## HfSSe [P-3m1], at 2 GPa
rev-vdW-DF2 results
unit cell dimension a: 3.636 Å
unit cell dimension c: 11.62 Å
density: 7.224 g/cm3
average distance from each atom to its closest neighbor: 2.596 Å
experiment: HfSSe (CdI2 type, P-3m1) at ambient pressure: a = 3.694 Å

## Ta8C5 [R-3m], -1.5% uniaxial strain along [0001]
DFT (PBE) results
unit cell dimension a: 6.280 Å
unit cell dimension c: 15.02 Å
density: 14.64 g/cm3
average distance from each atom to its closest neighbor: 2.186 Å
shortest C–neighbor distance in the first coordination shell: 2.180 Å
longest C bond length in the first coordination shell: 2.206 Å

## trititanium pentoxide (Ti3O5) [No. 12], -0.5% biaxial strain in the (100) plane
r2SCAN meta-GGA results
unit cell dimension a: 9.800 Å
lattice constant b: 3.811 Å
unit cell dimension c: 9.278 Å
density: 4.286 g/cm3
average distance from each atom to its closest neighbor: 1.935 Å
shortest O–neighbor distance in the first coordination shell: 1.870 Å
experiment: Ti3O5 (beta, monoclinic, C2/m): a = 9.753, b = 3.8, c = 9.444 Å (X-ray powder diffraction, on the paper's own axes); unstrained Ti3O5 (monoclinic, C2/m): density 4.24 g/cm³ (theoretical density)

## Sc2InGaN4 [Pmm2]
DFT (PBEsol) results
unit cell dimension a: 3.174 Å
lattice constant b: 4.504 Å
unit cell dimension c: 6.246 Å
density: 6.147 g/cm3
average distance from each atom to its closest neighbor: 2.192 Å

## Ge2Ga2Te5 [No. 164], +0.8% biaxial strain in the (0001) plane
rev-vdW-DF2 results
unit cell dimension a: 4.164 Å
unit cell dimension c: 16.35 Å
density: 6.241 g/cm3
average distance from each atom to its closest neighbor: 2.852 Å
shortest Ge–neighbor distance in the first coordination shell: 2.911 Å
longest Ge bond length in the first coordination shell: 2.981 Å

## CdGaSe2Br [No. 10]
DFT (PBEsol) results
unit cell dimension a: 4.483 Å
lattice constant b: 3.683 Å
unit cell dimension c: 8.080 Å
density: 5.299 g/cm3
average distance from each atom to its closest neighbor: 2.601 Å
∠(a, c) of the conventional cell: 99.44 deg

## Al3P2As [No. 156], -2.4% uniaxial strain along [0001]
DFT (PBE) results
unit cell dimension a: 3.965 Å
unit cell dimension c: 9.435 Å
density: 2.816 g/cm3
average distance from each atom to its closest neighbor: 2.378 Å
shortest P–neighbor distance in the first coordination shell: 2.357 Å
longest P bond length in the first coordination shell: 2.401 Å

## titanium dioxide-II [No. 60]
DFT-LDA results
unit cell dimension a: 4.505 Å
lattice constant b: 5.446 Å
unit cell dimension c: 4.853 Å
density: 4.455 g/cm3
average distance from each atom to its closest neighbor: 1.863 Å
shortest O–neighbor distance in the first coordination shell: 1.863 Å
experiment: a = 4.531, b = 5.501, c = 4.906 Å (powder, on the paper's own axes), density 4.39 g/cm³ (srilankite)

## magnesium niobate (MgNb2O6) [No. 136]
DFT (PBEsol) results
unit cell dimension a: 4.723 Å
unit cell dimension c: 9.150 Å
density: 4.982 g/cm3
average distance from each atom to its closest neighbor: 1.986 Å
experiment: MgNb2O6 (columbite, Pbcn): density 5.04 g/cm³

## Sr2TiSnO6 [No. 87], +3% uniaxial strain along [001]
DFT (PBE) results
unit cell dimension a: 5.606 Å
unit cell dimension c: 8.361 Å
density: 5.534 g/cm3
average distance from each atom to its closest neighbor: 2.126 Å
shortest Sr–neighbor distance in the first coordination shell: 2.643 Å
longest Sr bond length in the first coordination shell: 3.143 Å

## MgZnO2 [No. 12]
DFT (PBEsol) results
unit cell dimension a: 5.199 Å
lattice constant b: 8.995 Å
unit cell dimension c: 5.205 Å
density: 5.292 g/cm3
average distance from each atom to its closest neighbor: 2.104 Å
∠(a, c) of the conventional cell: 109.7 deg

## HfTi2W3N6 [P3m1], +2% biaxial strain in the (0001) plane
r2SCAN meta-GGA results
unit cell dimension a: 2.948 Å
unit cell dimension c: 16.77 Å
density: 11.97 g/cm3
average distance from each atom to its closest neighbor: 2.191 Å
shortest W–neighbor distance in the first coordination shell: 2.213 Å
longest W bond length in the first coordination shell: 2.223 Å